Q: What does DFT (PBEsol) give for Si substituting for C (site 2 of 2) in TiMoC2 (R3m) (7.14% Si)?
A: The electronic DOS in a window of about ±0.4 eV centered on the Fermi energy is 0.146 states/eV per atom.

Q: What does MS-B86bl give for N_S in P1 S1 U1 (P4/nmm, no. 129) (1 out of 8) (remark: doubtful: it includes the strain energy of another functional's geometry)?
A: The substitutional energy is 1.3 eV.

Task: estimate the optB88-vdW result for Co_Cr in Au6 Cr1 In1 (P4/mmm, no. 123) (1 out of 4) (remark: not the ground state).
Answer: electronic DOS in a window of about ±0.4 eV centered on the Fermi energy 0.483 states/eV per atom, spin polarisation near the Fermi level -16.77 %, total magnetization of the cell 14.1 μ_B and largest single-site spin moment (m_max) 3.774 μ_B

Task: estimate the r2SCAN+SOC result for Pd1 Pt4 Zn5 (1 1 0) (P4/mmm, no. 123) (8.0-Å-thick slab).
Answer: theoretical electronic band gap 0.0 eV

Q: What does HSE06 hybrid DFT give for F5 Li3 O1 V1 (P1, no. 1)?
A: The theoretical E_gap (HOMO-LUMO) is 4.392 eV and the largest single-site spin moment (m_max) is 0.798 μ_B.

Task: estimate the MACE-MPA-0 (machine-learned potential) result for Al6 Rh1 Zn2 (P-62m, no. 189) (remark: without LO-TO splitting).
Answer: highest-frequency Γ mode without LO–TO splitting 297 cm⁻¹

Task: estimate the HSEsol result for ZrTiSn (P4/nmm).
Answer: electronic DOS in a window of about ±0.4 eV centered on the Fermi energy 0.678 states/eV per atom

Task: estimate the DFT (PBEsol) result for Mo1 Pd2 Pt12 V1 (I4/mmm, no. 139).
Answer: electronic DOS in a window of about ±0.4 eV centered on the Fermi energy 1.061 states/eV per atom, G_H 104.8 GPa, Young's modulus (Voigt–Reuss–Hill average) 279.3 GPa, maximum zone-centre vibrational frequency of the computational cell 206.7 cm⁻¹, mixing energy relative to VPt6Pd and MoPt6Pd in the P4/mmm structure -0.717 meV per atom and Poisson's ratio (Hill) 0.333

Q: What does rVV10 give for an atomically thin sheet of In1 S1 Sb1 Te2 (Pm, no. 6) (2 ML) (remark: doubtful)?
A: The ionisation energy is 5.6 eV.

Q: What does DFT (PBEsol) give for Ga_Ge (site 2 of 3) in Ge3 O8 Ti1 (Pmmm, no. 47) (1 out of 9)?
A: The theoretical largest energy gap near the Fermi level is 1.309 eV and the theoretical E_gap (HOMO-LUMO) is 0.000 eV.

Task: estimate the HSE06 hybrid DFT result for ordered Ga0.4Al0.6As0.6Sb0.4 (1 0 0) (Imm2, no. 44) (6.2-Å-thick slab).
Answer: ionisation energy 5.2 eV

Q: What does r2SCAN meta-GGA give for P_Ga[0] in ordered Ga0.25Al0.75P0.5As0.5 (Amm2, no. 38) (32-atom host supercell, chemical potentials taken from the elemental phases)?
A: The defect formation enthalpy ΔH_f is 2.9 eV.

As measured, Hf1 N1 (Fm-3m) has a volume of 11.53 Å³/atom (diffraction).
Q: What does PET-MAD-S 1.6 (machine-learned potential) give for Hf1 N1 (P63/mmc, no. 194)?
A: The mean atomic volume is 11 Å^3/atom.

Q: What does PET-OMat-S (machine-learned potential) give for the (010) surface of Mg2Cd2S3Se (Cm) (8.2 Å film)?
A: The γ_surf is 0.4 J/m^2.

Task: estimate the DFT-LDA result for Al5 Ni4 Ti1 (P4/mmm, no. 123) (remark: doubtful: it includes the strain energy of another functional's geometry).
Answer: formation energy per atom -0.7 eV per atom

Task: estimate the HSE06 hybrid DFT result for rock salt NdP (0 0 1) (5.8-Å-thick slab) (remark: doubtful: it includes the strain energy of another functional's geometry).
Answer: γ_surf 0.6 J/m^2